DFT results

Task: estimate the GW (G₀W₀@PBEsol) result for FeZn (space group Pm-3m).
Answer: theoretical E_gap 0.00 eV

When unstrained RuSi (P213) is measured, the band gap is 0.31 eV (activated resistivity).
Q: What does hybrid DFT (HSE06) give for B2 RuSi (shear strain of +2.25% between the [110] and [001] directions)?
A: The theoretical E_gap is 0.00 eV.